Computed values

formula  space group  system  method  remark  result  expt.
monoclinic ZnSnO3  C2/m  -  HSE06@PBE  -  calculated minimum vertical band gap 2.599 eV  ZnSnO3 (R-3): band gap = 3.7 eV (powder, optical absorption)
rhombohedral InGa2AlSb4  R3m  uniaxial strain ε = -1.5% along [0001]  PBEsol  -  V/N 30.0 Å^3/atom  -
rhombohedral ordered In1.5Ga0.5O3  R-3  ordering with R-3 symmetry, 12% of pairs unlike  r2SCAN+D3(BJ)-ATM  -  calculated E_gap 2.08 eV  -
orthorhombic SrCaAsCl  Pmmm  -  PBEsol  -  K_0 39 GPa  -
Na14MnCoO9  P3  -  r2SCAN  -  largest atomic spin magnetic moment 4.380 Bohr magnetons  -
H2CuSiO4  Pm  -  PBEsol  -  V/N 7.6 Å^3/atom  H2CuSiO4 (R-3): volume = 9.99 Å³/atom (diffraction)
hcp Ru  -  external pressure of 12 GPa  PBEsol  -  relative volume change -3.130 %  -
tetragonal NbZr2CN2  I4mm  -  MACE-MPA-0 (machine-learned potential)  -  lowest optical phonon frequency at Γ (imaginary shown as negative) 110.5 cm^-1  -
trigonal Sn6O  P-31c  -  r2SCAN+rVV10  -  density of states within about 0.4 eV of the Fermi energy 0.428 states/eV per atom  -
cubic Ti4C3N  Pm-3m  -  PBEsol  -  ΔH_f -1.22 eV atom⁻¹  -
rhombohedral Sc2In2AlN5  R3m  biaxial ε_∥ = -0.8%, (0001) plane  PBEsol  -  V/N 11.0 Å^3/atom  -
VSe2  -  2D sheet, uniaxial Δa/a_0 = +1%, with a the shortest lattice vector  PBEsol  not the ground state  electron work function 5.05 eV  -